## KPb2Cl5 (space group P21/c)
r2SCAN, corrected for spin-orbit coupling results
remark: it relaxed far from the starting structure
formation energy from the elements: -1.55 eV atom⁻¹

## NaV<sub>2</sub>O<sub>4</sub> (space group C2/c)
rev-vdW-DF2 results
formation energy from the elements: -2.39 eV atom⁻¹

## YCd<sub>4</sub>O(BO<sub>3</sub>)<sub>3</sub> (space group Cm)
r2SCAN+D3 results
formation energy from the elements: -2.27 eV atom⁻¹

## Re2P (space group Pnma)
optB88-vdW results
formation energy from the elements: -0.23 eV atom⁻¹

## rock salt LiBr (space group Fm-3m)
HSEsol results
formation energy from the elements: -1.70 eV atom⁻¹
observed: formation enthalpy = -87.1 kcal/mol (298 K, relative to gaseous bromine)

## half-Heusler MnIrSn, at the r²SCAN equilibrium geometry
RPA results
remark: from α-Mn and white Sn
formation energy from the elements: -0.28 eV atom⁻¹

## millerite (NiS) (space group R3m)
DFT-PBEsol results
formation energy from the elements: -0.46 eV atom⁻¹
observed: formation enthalpy = -82 kJ/mol (millerite, 298.15 K)

## C15 ErPt<sub>2</sub>
DFT-PBE results
formation energy from the elements: -1.10 eV atom⁻¹
observed: formation enthalpy = -323.3 kJ/mol, or -1.117 eV/atom (powder, direct synthesis calorimetry)

## tetragonal EuVO<sub>4</sub> (space group I4<sub>1</sub>/amd)
B3LYP results
formation energy from the elements: -3.04 eV atom⁻¹

## Rh<sub>2</sub>O<sub>3</sub> (space group R-3c)
vdW-DF2 results
formation energy from the elements: -0.99 eV atom⁻¹
observed: Rh2O3 (phase not stated): formation enthalpy = -91.5 kcal/mol (298 K)

## scheelite SrWO<sub>4</sub> (space group I4<sub>1</sub>/a)
DFT (LDA) results
formation energy from the elements: -2.96 eV atom⁻¹
observed: formation enthalpy = -1621.3 kJ/mol (298 K)

## Cs<sub>5</sub>P<sub>5</sub>Se<sub>12</sub> (space group P-4)
DFT-PBE results
formation energy from the elements: -0.63 eV atom⁻¹